r2SCAN+rVV10 gives NbNTe (P4/nmm) a bulk modulus of 57 GPa, a shear modulus of 29 GPa and a Young's modulus of 75 GPa.
r2SCAN meta-GGA predicts that PtThGe (P6_3mc, no. 186) has a bulk modulus of 136 GPa, a shear modulus of 48 GPa and a Young's modulus of 129 GPa.
r2SCAN+U predicts that titania(B) has a bulk modulus of 198 GPa, a shear modulus of 67 GPa and a Young's modulus of 182 GPa. When TiO2 (P42/mnm) is measured, the shear modulus is 111.6 GPa (Hill average of measured elastic constants). When TiO2 (rutile, P42/mnm) is measured, the bulk modulus is 216 GPa (isothermal). When TiO2 (tetragonal) is measured, the Young's modulus is 283 GPa.
r2SCAN+rVV10 gives Ba5Te4Se (I4/m, no. 87) a bulk modulus of 34 GPa, a shear modulus of 19 GPa and a Young's modulus of 49 GPa.
r2SCAN+rVV10 gives TlInS2 (Fd-3m) a bulk modulus of 62 GPa, a shear modulus of 24 GPa and a Young's modulus of 64 GPa.
r2SCAN meta-GGA gives barium tetraborate (BaB4O7) (C2, no. 5) a bulk modulus of 177 GPa, a shear modulus of 129 GPa and a Young's modulus of 312 GPa.
r2SCAN+rVV10 predicts that KAgPdF6 (P312) has a bulk modulus of 29 GPa, a shear modulus of 9 GPa and a Young's modulus of 25 GPa.
r2SCAN+rVV10 predicts that FeY2C4 (Ibam, no. 72) has a bulk modulus of 156 GPa, a shear modulus of 71 GPa and a Young's modulus of 184 GPa.
r2SCAN+rVV10 predicts that Ge2As2Te5 (P-3m1, no. 164) has a bulk modulus of 40 GPa, a shear modulus of 29 GPa and a Young's modulus of 70 GPa.